DFT results

At the LDA level, In2TeP in Imma, #74 (pressurized to 8 GPa) shows a D(E) averaged from about 0.2 eV below to about 0.2 eV above EF of 0.178 states/eV per atom.

At the SevenNet-0 (machine-learned potential) level, ZrMnCoAl in F-43m, #216 shows a formation energy per atom of -0.40 eV/atom.

According to r2SCAN, B4P2AsSb in Pmm2 (+2% uniaxial strain along [001], other dimensions held) has a strain energy Es of 4.791 meV/atom and a σ (uniaxial, tension positive) of 5.738 GPa.

According to optB88-vdW, ordered Hg0.5Zn0.5S in P3m1, #156 has a directional harmonic mean hole mass ⟨1/mh*⟩⁻¹ of 0.203 m_0, a shear modulus (VRH average) of 14.29 GPa, a Young's modulus (Voigt–Reuss–Hill average) of 40.04 GPa, an elastic stiffness coefficient c11 of 79.13 GPa and an elastic stiffness coefficient c12 of 54.91 GPa.

At the r2SCAN level, InAl3Sb4 in R3m shows a volume per atom of 30.8 A^3/atom.

According to PBEsol, Ca2ZnN2 in I4/mmm, #139 (remark: without LO-TO splitting) has a highest-frequency Γ mode without LO–TO splitting of 679 cm^-1.

According to MACE-MPA-0 (machine-learned potential), VFeC in P3m1, #156 (uniaxial strain ε = +0.8% along [0001]) has a strain energy Es of 0.349 meV/atom and a σ (uniaxial, tension positive) of 1.444 GPa.

At the mBJ level, KNbSe3 in R3m, #160 shows an electron effective mass of 0.43 m_0.

According to SevenNet-l3i5 (machine-learned potential), LiSbTi2S6 in R3 (remark: without LO-TO splitting) has a highest-frequency Γ mode without LO–TO splitting of 320 cm^-1.

According to rev-vdW-DF2, ordered WSe1.5Te0.5 in P3m1, #156 has a formation energy per atom of -0.40 eV/atom.

According to MEAM (force field), 4H-SiC in P63mc (+1.5% biaxial strain in the (0001) plane) (remark: without LO-TO splitting) has a highest-frequency Γ mode without LO–TO splitting of 1180 cm^-1. In the lab, unstrained SiC (3C (zinc blende), F-43m) shows a highest zone-centre phonon of 797.5 cm⁻¹ (292 K, FTIR reflectance).

At the PBE level, ordered PbHf0.5Ti0.5O3 in P4mm, #99 (biaxially strained by -2% in the (001) plane) (remark: doubtful) shows an electron effective mass of 1.09 m_0.

At the r2SCAN level, BaMn2B2O6 in I4/mcm, #140 shows a largest single-site spin moment (m_max) of 4.510 Bohr magnetons.

According to PBE+D3(BJ), AlBAs2 in P3m1, #156 has a crystal density of 4.448 g/cc, an average nearest-neighbour interatomic distance of 2.198 Å, a cell parameter a of 3.430 Å and an average distance from the As site to its 3 nearest neighbors of 2.259 Å.

At the r2SCAN level, ZnIn2Se4 in I-4 (+1.5% biaxial strain in the (001) plane) shows a relative change in the (001) interplanar spacing of -1.562 %.

At the optB86b-vdW level, AlN in Fm-3m shows a computed smallest valence-to-conduction band gap at the same k-point of 5.676 eV. Measurements on AlN (F-43m) find a smallest direct gap of 5.93 eV (film, spectroscopic ellipsometry).